First-principles data

Compound & Space group & System & Method & Remark & Result & measured \\
\hline
WNbSiGe & Pmm2 & - & revTPSS & - & near-Fermi-level density of states (DOS, window half-width ≈ 0.2 eV) 0.521 states/eV per atom & - \\
lithium barium hydride & Pm3̄m, #221 & - & DFT-LDA & - & cell volume per atom 12 Å³ per atom & - \\
SiGe₅N₈ & Pm, #6 & ε_biax = -0.8% in the (001) plane & DFT (r2SCAN) & - & cell volume per atom 12 Å³ per atom & - \\
Pt₂RuNiSi₄ & Pm, #6 & - & DFT (r2SCAN) & - & spin polarization near the Fermi level 5.37 %; highest spin magnetic moment among all atomic sites 0.348 Bohr magnetons & - \\
AgCu3Ni2Sn2 & R3m & - & MACE-MPA-0 (machine-learned potential) & - & lowest zone-centre optic mode frequency (negative when imaginary) 32.83 1/cm & - \\
Al₃PAs₂ & P3m1, #156 & lattice fixed to that of Ga₃PAs₂ & AM05 & - & electron band mass 0.32 m₀ & - \\
ZnBi₂O₆ & Pmn2₁, #31 & - & DFT (PBE) & - & lattice parameter along the a axis 7.986 Å; b-axis length 5.848 Å; c 5.413 Å; mass density 7.610 g/cm³; mean distance to the closest neighbouring atom 2.107 Å; minimum distance from Bi to its nearest neighbors 2.111 Å & - \\
Ca₂Mg₂OF₆ & Pmmn, #59 & - & SevenNet-l3i5 (machine-learned potential) & - & ΔHf -3.5 eV/atom & - \\
GaAl₂Sb₃ & I4̄m2, #119 & uniaxial strain ∥ [001]: +1%, transverse dimensions constant & DFT (PBE) & - & harmonic mean of the directional hole effective masses 0.122 m₀; strain energy 0.720 meV per atom; uniaxial stress (tension positive) 0.749 GPa & - \\
Mo₂IrCu & Pmm2, #25 & - & revPBE & doubtful: it includes the strain energy of another functional's geometry & ΔHf 0.0 eV/atom & - \\
demicheleite-(Br) (BiSBr) & Pnma & -3% biaxial strain in the (100) plane & HSE06@PBE & - & calculated bandgap 2.5 eV & unstrained BiSBr (Pnma): band gap = 1.95 eV (experimental value quoted from Springer Materials) \\
cadmium chloride & R3̄m, #166 & strained +1.5% in shear between [11̄00] and [0001] & optB88-vdW & without LO-TO splitting & maximum zone-center phonon frequency (no LO-TO splitting) 225 1/cm & - \\
VNbC₂ & Fd3̄m, #227 & - & MS2 & - & near-Fermi-level density of states (DOS, window half-width ≈ 0.4 eV) 0.431 states/eV per atom & - \\
rhombohedral Sb & R-3m & +2.4% biaxial strain in the (0001) plane & PBE+D3 & doubtful: the k-mesh, or the interpolation on it, may be too coarse & near-Fermi-level density of states (DOS, window half-width ≈ 0.2 eV) 0.065 states/eV per atom & - \\
GaBP₂ & P3m1, #156 & - & HSE06@PBE & - & calculated direct gap Eg,dir 1.851 eV & - \\
In₂GaYN₄ & Pm, #6 & pressurized to 1.5 GPa & DFT (r2SCAN) & - & lattice parameter along the a axis 5.494 Å; b-axis length 3.506 Å; c 6.184 Å; mass density 6.193 g/cm³; mean distance to the closest neighbouring atom 2.066 Å; minimum distance from Y to its nearest neighbors 2.207 Å & - \\